{"compound": "TaNbC2", "space_group": "P4/mmm", "method": "DFT (LDA)", "a [Å]": 3.123, "c [Å]": 4.400, "mass density [g/cc]": 11.52, "nearest-neighbor distance averaged over all atoms [Å]": 2.200, "shortest interatomic distance [Å]": 2.200}
{"compound": "BiMnSbTe4", "system": "free-standing 2D crystal", "method": "DFT-PBEsol", "a [Å]": 4.225, "vertical distance between the top and bottom atoms [Å]": 10.66}
{"compound": "Ag5PS4Cl2", "space_group": "Amm2", "method": "DFT-PBE", "a [Å]": 7.447, "b-axis length [Å]": 11.23, "c [Å]": 6.354, "mass density [g/cc]": 4.808, "nearest-neighbor distance averaged over all atoms [Å]": 2.352, "avg. distance from Cl to its 3 NNs [Å]": 2.635, "experiment": "a = 7.44, b = 11.17, c = 6.3 Å (single crystal, 296 K, single-crystal X-ray diffraction, on the paper's own axes)"}
{"compound": "orthorhombic ReMo3S8", "space_group": "Pmm2, orthorhombic", "method": "PBE+D3(BJ)", "a [Å]": 3.134, "b-axis length [Å]": 12.06, "c [Å]": 5.452}
{"compound": "orthorhombic HgZnSeTe", "space_group": "Pmm2, orthorhombic", "system": "I_Te defect, 25% I", "method": "DFT-PBE", "a [Å]": 4.301, "b-axis length [Å]": 4.480, "c [Å]": 6.394, "avg. dopant–NN distance (4 neighbors) [Å]": 3.024, "ΔV_atom/V_atom [%]": 3.378}
{"compound": "Nb2CP MAX phase", "system": "Br_P defect, 1 in 8", "method": "DFT (r2SCAN)", "a [Å]": 3.324, "c [Å]": 11.59, "avg. dopant–NN distance (6 neighbors) [Å]": 2.728, "ΔV_atom/V_atom [%]": 1.592}
{"compound": "tetragonal platinum(II) oxide", "system": "Au_Pt defect, 1 in 16", "method": "DFT (r2SCAN)", "a [Å]": 3.138, "c [Å]": 5.322, "ΔV_atom/V_atom [%]": 1.094}
{"compound": "hexagonal Co5Fe", "space_group": "P-6m2, hexagonal", "system": "Ni_Co defect (site 3 of 3), 5% Ni", "method": "DFT-PBEsol", "a [Å]": 2.455, "c [Å]": 12.05, "avg. dopant–NN distance (12 neighbors) [Å]": 2.448, "ΔV_atom/V_atom [%]": -0.017}